Simulation summary

We ran RPBE on alpha-O<sub>8</sub>W<sub>2</sub>Zr and found that its single-crystal elastic constant C33 is 121 GPa, its single-crystal elastic constant C44 is 28.0 GPa and its single-crystal elastic constant C66 is 28.0 GPa. As measured, O8W2Zr (P213) has a C44 of 26.2 GPa (alpha, cubic, single crystal, 300 K, pulse-echo ultrasound).
When wolframite InO<sub>4</sub>Ta (P2/c) is calculated with PBE+D3, the single-crystal elastic constant C33 is 286 GPa, the single-crystal elastic constant C44 is 73.6 GPa and the single-crystal elastic constant C66 is 67.7 GPa.
When alpha-Zr (P6<sub>3</sub>/mmc) is calculated with r2SCAN+D3, the single-crystal elastic constant C33 is 174 GPa, the single-crystal elastic constant C44 is 33.0 GPa and the single-crystal elastic constant C66 is 46.3 GPa. Measurements on it find a C33 of 164.8 GPa (hcp, single crystal, 298 K), a C44 of 32 GPa (hexagonal, single crystal, 293 K) and a C66 of 35.3 GPa (α, single crystal, 298 K).
When BaF<sub>4</sub>Mg (Cmc2<sub>1</sub>) is calculated with LAK, the single-crystal elastic constant C33 is 103 GPa, the single-crystal elastic constant C44 is 27.9 GPa and the single-crystal elastic constant C66 is 33.3 GPa.
We ran vdW-DF-cx on NNb (Fm-3m) and found that its single-crystal elastic constant C33 is 736 GPa, its single-crystal elastic constant C44 is 75.6 GPa and its single-crystal elastic constant C66 is 75.6 GPa. As measured, it has a C44 of 117 GPa (295 K, neutron scattering).
When Bi<sub>2</sub>MnTe<sub>4</sub> (R-3m) is calculated with MS2, the single-crystal elastic constant C33 is 20.2 GPa, the single-crystal elastic constant C44 is 17.1 GPa and the single-crystal elastic constant C66 is 23.0 GPa.
When B<sub>4</sub>Li<sub>2</sub>O<sub>7</sub> (I4<sub>1</sub>cd) is calculated with r2SCAN+D3, the single-crystal elastic constant C33 is 49.3 GPa, the single-crystal elastic constant C44 is 58.3 GPa and the single-crystal elastic constant C66 is 57.6 GPa. In the lab, B4Li2O7 (I41cd) shows a C33 of 55.4 GPa (tetragonal), a C44 of 57.4 GPa and a C66 of 46.7 GPa (tetragonal (4mm), single crystal).
When Bi<sub>12</sub>GeO<sub>20</sub> (I23) is calculated with PBEsol, the single-crystal elastic constant C33 is 124 GPa, the single-crystal elastic constant C44 is 26.7 GPa and the single-crystal elastic constant C66 is 26.7 GPa. Experiment gives it a C44 of 25.52 GPa (single crystal).
We ran rev-vdW-DF2 on α-BeO and found that its single-crystal elastic constant C33 is 477 GPa, its single-crystal elastic constant C44 is 139 GPa and its single-crystal elastic constant C66 is 159 GPa. Experimentally, BeO (P63mc) has a C33 of 492 GPa (bromellite), a C44 of 152 GPa (wurtzite (bromellite), measured values adjusted to 0 K) and a C66 of 152 GPa (single crystal).
When Zr3Al (Pm-3m) is calculated with HSE06+D3, the single-crystal elastic constant C33 is 178 GPa, the single-crystal elastic constant C44 is 93.5 GPa and the single-crystal elastic constant C66 is 93.5 GPa.
We ran r2SCAN+D3 on Ca(OH)2 (P-3m1) and found that its single-crystal elastic constant C33 is 54.6 GPa, its single-crystal elastic constant C44 is 14.9 GPa and its single-crystal elastic constant C66 is 38.2 GPa. As measured, it has a C33 of 35.4 GPa (single crystal, Brillouin scattering), a C44 of 12 GPa (single crystal, Brillouin scattering) and a C66 of 35 GPa (portlandite, single crystal, Brillouin spectroscopy).
When F<sub>4</sub>LiY (I4<sub>1</sub>/a) is calculated with r2SCAN+D3, the single-crystal elastic constant C33 is 176 GPa, the single-crystal elastic constant C44 is 41.1 GPa and the single-crystal elastic constant C66 is 22.8 GPa. When it is measured, the C33 is 156 GPa (single crystal), the C44 is 40.6 GPa (ultrasonic) and the C66 is 17.7 GPa (tetragonal, single crystal, 298 K).
We ran MS2 on B<sub>2</sub>Bi<sub>2</sub>O<sub>7</sub>Zn (Pba2) and found that its single-crystal elastic constant C33 is 178 GPa, its single-crystal elastic constant C44 is 56.9 GPa and its single-crystal elastic constant C66 is 47.3 GPa.
When cubic CeO<sub>2</sub> is calculated with r²SCAN, the single-crystal elastic constant C33 is 364 GPa, the single-crystal elastic constant C44 is 55.2 GPa and the single-crystal elastic constant C66 is 55.2 GPa. Measurements on it find a C44 of 60 GPa (Brillouin scattering).
We ran revPBE on NdO<sub>4</sub>P (P2<sub>1</sub>/c) and found that its single-crystal elastic constant C33 is 124 GPa, its single-crystal elastic constant C44 is 47.1 GPa and its single-crystal elastic constant C66 is 47.9 GPa.
We ran optB88-vdW on gamma'-MoC (P63/mmc) and found that its single-crystal elastic constant C33 is 463 GPa, its single-crystal elastic constant C44 is 154 GPa and its single-crystal elastic constant C66 is 175 GPa.